Within HSE, tetragonal AuZn₂Ge in P4/mmm (remark: doubtful: it includes the strain energy of another functional's geometry) is found to have an E_form of 0.0 eV/atom.

monoclinic C₄I₂F₆Te in C2/c was studied in r2SCAN+D4, where its E_form equals -0.8 eV/atom.

fluorite-type GeO₂ was studied in HSE (remark: doubtful: two programs disagree under PBEsol), where its ΔE relative to C2/m equals 750.0 meV/atom.

Sb2O3 in P63mc (at 4 GPa) was studied in HSE, where its volume change equals -3.430 %.

Within HSE, Ga3BP4 in I-42m (at 6 GPa) is found to have a theoretical Eg^dir of 1.834 eV.

Within HSE06+D3(BJ), C14H4Te12 in P-1 (at 1.5 GPa) is found to have a theoretical Eg^dir of 0.750 eV.

trigonal NbPt₄Se₈Te₂ in P3m1 (ε_biax = +2.4% in the (0001) plane, all other strains zero) was studied in LDA, where its density of states within about 0.4 eV of the Fermi energy equals 0.377 states/eV per atom.

MoRuCo in P63/mmc (on the lattice of TaRuCo) was studied in r²SCAN, where its largest local magnetic moment (spin contribution) equals 0.031 μ_B.

tetragonal TiRu₂Ni₃Al₄ in P4mm was studied in r²SCAN, where its reflectance at 589 nm equals 46.85 %, its 589 nm refractive index equals 3.097, its absorption index k at 589 nm equals 2.554, its 193 nm refractive index equals 1.629 and its absorption index k at 193 nm equals 2.132.

Within PET-OMAD-S (machine-learned potential), orthorhombic ordered Al₀.₅In₀.₅ in Fdd2 is found to have an energy relative to the Pmma ordering of -10.90 meV/atom.

antifluorite Rb2O in Fm-3m (at 1 GPa) was studied in HSE, where its theoretical Eg^dir equals 3.487 eV.

monoclinic Ge₆S₃Se₂Te in Cm ((001) biaxial strain, ε = -1.2%) was studied in HSE, where its theoretical Eg^dir equals 0.374 eV.

La2AgSi in Fm-3m was studied in PET-OMAD-S (machine-learned potential) (remark: without LO-TO splitting), where its top zone-centre optical mode equals 185 cm⁻¹.

trigonal Pb₆SSe₄Te in P3m1 (ε_biax = +2.4% in the (0001) plane, all other strains zero) was studied in SevenNet-0 (machine-learned potential), where its ΔE vs. the undeformed cell equals 9.305 meV/atom and its mean in-plane stress σ∥ (positive = tensile) equals 1.993 GPa.

Within PET-OMat-S+D3(BJ) (machine-learned potential), orthorhombic La₂O₃ in Pnma ((100) biaxial strain, ε = +0.5%) is found to have a ΔE vs. the undeformed cell of 0.428 meV/atom and a mean in-plane stress σ∥ (positive = tensile) of 0.878 GPa.

hexagonal Sc₃Pd₂Sn₄ in P6̄ was studied in HISS+SOC, where its theoretical band gap equals 0.0 eV.

orthorhombic Sr₂ZnAsSb in Cmc2₁ was studied in HSE, where its E_form equals -1.0 eV/atom.

tetragonal FeRu₄In₅ in P4/mmm (pressurized to 2.5 GPa) was studied in GGA-PBEsol, where its total magnetic moment per atom equals 0.2 μ_B/atom.

monoclinic C₆Br₆ in P2₁/c ((100) biaxial strain, ε = +0.75%) was studied in HSE06+D3, where its theoretical Eg^dir equals 3.689 eV, its mh* (harmonic average over directions) equals 2.300 m_e, its ΔE vs. the undeformed cell equals -0.052 meV/atom and its mean in-plane stress σ∥ (positive = tensile) equals 0.073 GPa.

tetragonal Nb₂Co₂GaAs in I4̄2d was studied in r²SCAN, where its theoretical band gap equals 0.9 eV.

orthorhombic FePd₆Ni₂ in Fmmm ((001) biaxial strain, ε = -1.2%) was studied in GGA-PBEsol, where its theoretical band gap equals 0.0 eV.

orthorhombic Sr₂Mn₄PbSi₃ in Amm2 (same cell size and shape as Sr₂Mn₄Si₃Ge) was studied in GGA-PBEsol, where its ⟨dNN⟩ equals 2.504 Å and its avg. NN distance at the Pb site (4 neighbors) equals 2.585 Å.

triclinic C₆H₁₂Cl₂HgN₄Se₃ in P1̄ was studied in r2SCAN+D3(BJ), where its theoretical Eg^dir equals 2.395 eV.

tetragonal CrVAl in I4mm was studied in r²SCAN, where its density of states within about 0.2 eV of the Fermi energy equals 0.629 states/eV per atom and its average vF equals 2.752 10⁵ m/s.

Within GGA-PBEsol, orthorhombic HfMoCo₂Si₄ in Pmmm is found to have a density of states within about 0.2 eV of the Fermi energy of 0.560 states/eV per atom, a Voigt–Reuss–Hill shear modulus of 49.14 GPa, an isotropic Young's modulus in the Voigt–Reuss–Hill (VRH) scheme of 135.6 GPa, a Poisson's ratio (Voigt–Reuss–Hill average) of 0.380, a polycrystalline longitudinal elastic wave velocity vl of 5.608 km s⁻¹ and a transverse sound velocity vt of the polycrystalline aggregate of 2.472 km s⁻¹.

tetragonal VCu in P4/mmm was studied in PET-OMat-S (machine-learned potential), where its mean atomic volume equals 13 A^3/atom.

Within mBEEF, rhombohedral AuInSe₂ in R3̄m is found to have an E_form of -0.1 eV/atom.

rhombohedral LaZnPS in R3̄m was studied in BEEF-vdW, where its Voigt–Reuss–Hill shear modulus equals 17.18 GPa, its isotropic Young's modulus in the Voigt–Reuss–Hill (VRH) scheme equals 46.81 GPa, its elastic modulus C11 equals 82.06 GPa, its elastic modulus C12 equals 51.15 GPa and its elastic modulus C13 equals 43.51 GPa.

HfSi in F-43m was studied in HSE, where its theoretical band gap equals 0.5 eV.

Within r²SCAN, rhombohedral Hg₂Cd₃Se₃Te₂ in R3m is found to have an a of 4.475 Å, a unit-cell parameter c of 54.68 Å, a mass density of 6.465 g/cm³ and a ⟨dNN⟩ of 2.717 Å.

orthorhombic La₂CuO₄ in Cmce ((001) biaxial strain, ε = -3%) was studied in r²SCAN, where its a equals 5.152 Å, its lattice parameter b equals 12.73 Å, its unit-cell parameter c equals 5.679 Å, its mass density equals 7.229 g/cm³, its ⟨dNN⟩ equals 2.134 Å and its distance from lanthanum to the closest atom in its first coordination shell equals 2.293 Å. Experimentally, La2CuO4 (Cmce) has a = 5.356 Å (X-ray powder diffraction, on the paper's own axes). Experimentally, unstrained La2CuO4 (Cmce) has a density of 7.03 g/cm³ (single crystal, annealed in N2).

rhombohedral GaB₄N₃P₂ in R3m was studied in evGW@r2SCAN, where its theoretical band gap equals 1.6 eV.